Calculated properties

Calculations on AlGa<sub>4</sub>N<sub>2</sub>As<sub>3</sub> (R3m) ((0001) in-plane biaxial strain of +1%) with PET-OMat-S (machine-learned potential) yield a volume of 18.9 Å³/atom.
Calculations on NbCo<sub>2</sub>Si<sub>2</sub> (Fmmm) with DFT-r2SCAN yield a volume of 12.6 Å³/atom.
With DFT-r2SCAN, we obtain for Al<sub>3</sub>PAs<sub>2</sub> (P6<sub>3</sub>mc) a volume of 22.0 Å³/atom.
With DFT-r2SCAN, we obtain for Ag<sub>2</sub>BaP<sub>2</sub> (I4/mmm) a volume of 21.4 Å³/atom.
With DFT-PBEsol, we obtain for ZnAg<sub>2</sub>SiO<sub>4</sub> (Pc) ((001) in-plane biaxial strain of +3%) a volume of 13.0 Å³/atom. Experiment gives unstrained ZnAg2SiO4 (Pc) a volume of 12.98 Å³/atom (diffraction).
Calculations on GaInSeTe (P3m1) with optB88-vdW yield a volume of 31.6 Å³/atom.
With DFT-PBEsol, we obtain for Al<sub>2</sub>CaSe<sub>4</sub> (Cccm) a volume of 24.4 Å³/atom.
With HISS, we obtain for MoZrSi<sub>2</sub> (P2<sub>1</sub>/m) a volume of 15.5 Å³/atom.
Calculations on NiCuN (P4/nmm) (at 12 GPa) with CHGNet 0.3.0 (machine-learned potential) yield a volume of 9.0 Å³/atom.
Calculations on SnSe<sub>2</sub> (I-42d) (-3% [110] uniaxial strain) with DFT-PBEsol (remark: doubtful: it relaxed to a cell whose proportions differ from the given one's by over 8%) yield a volume of 29.6 Å³/atom. As measured, unstrained SnSe2 (P-3m1) has a volume of 25.64 Å³/atom (diffraction).
With AM05, we obtain for zinc-blende MgSe (F-43m) a volume of 27.0 Å³/atom.
Calculations on alpha-quartz GeO2 (P3121) (-1.5% biaxial strain in the (0001) plane) with SG4 yield a volume of 13.5 Å³/atom. In experiments on unstrained GeO2 (P3121), the volume is 13.54 Å³/atom (298 K, diffraction).